Crystal & Space group & Case & measured & Method & Cell volume per atom [Å³/atom] \\
\hline
Mg$_3$GeO$_4$ & Cm, #8 & +3% biaxial strain in the (010) plane & - & rev-vdW-DF2 & 11.4 \\
In & R-3m, #166 & - & In (I4/mmm): volume = 26.14 Å³/atom (diffraction) & PET-MAD-S 1.6 (machine-learned potential) & 26.0 \\
MgCdW2O8 & P2 & +1.2% uniaxial strain along [001] & - & PET-MAD-S 1.6+D3(BJ) (machine-learned potential) & 11.7 \\
SnReS$_4$ & P2/m, #10 & at 6 GPa & - & rev-vdW-DF2 & 18.1 \\
ZrTi6N7 & R-3m & - & - & LAK & 10.2 \\
KMgScN2 & P-4m2 & +2.4% uniaxial strain along [001] & - & GGA-PBEsol & 19.3 \\
GdCu$_4$Ga$_8$ & Fmmm, #69 & - & - & PBE+U & 16.1 \\
Mg$_5$Pb & R32, #155 & - & - & EAM (force field) & 23.7 \\